We ran r2SCAN+rVV10 on LiCl·H2O (Cmcm) and found that its formation enthalpy is -1.5 eV atom⁻¹. Measurements on LiCl·H2O (Cmcm) find a formation enthalpy of -712.5 kJ/mol for LiH2ClO (powder, 298.15 K, National Bureau of Standards evaluation of thermochemical measurements). We ran DFT (PBEsol) on cubic CuTi2S4(310) and found that its work function is 5.2 eV. When Li2GeTeO6 (R3) is calculated with AFQMC on cohesion (against r2SCAN), the AFQMC correction to E_coh is 0.01 eV atom⁻¹. We ran r2SCAN meta-GGA on YMn8Fe4 (Cm) and found that its V/N is 14 Å³ per atom. When ScAsS (P4/nmm) is calculated with r2SCAN+rVV10, the V/N is 18 Å³ per atom. We ran r2SCAN+rVV10 on the zirconium cobalt germanide ZrCoGe (Pnma) and found that its formation enthalpy is -0.7 eV atom⁻¹. We ran PBEsol+DMFT at 600 K with a fixed double counting, paramagnetic on Ta5Ru6Cu (Immm) and found that its E_g (DMFT, paramagnetic) is 0.0 eV, its m*/m_DFT from DMFT is 1.10, its linear specific-heat coefficient γ (DMFT, per f.u.) is 17.4 mJ/(mol K²), its instantaneous local moment (DFT+DMFT) is 1.49 μB and its long-time local moment from DMFT is 0.11 μB. When Bi2O3 (P-3m1) is calculated with r2SCAN meta-GGA, the formation enthalpy is -1.2 eV atom⁻¹. In experiments on Bi2O3 (P21/c), the formation enthalpy is -570.7 kJ/mol (298 K, Kubaschewski thermochemical tables). We ran r2SCAN+rVV10 on the bismuth indium telluride BiIn3Te2 (I4/mmm) and found that its shear elastic modulus is 23 GPa and its elastic modulus is 60 GPa. We ran r2SCAN+rVV10 on orthorhombic silicon disulfide(100) and found that its E_surf is 0.1 J m⁻². We ran r2SCAN meta-GGA on CuAlSnSe4 (I-4) and found that its r2SCAN-calculated ε_inf is 8.24. We ran r2SCAN meta-GGA on 2H-YCuO2 and found that its net magnetization is 0.0 μB per atom.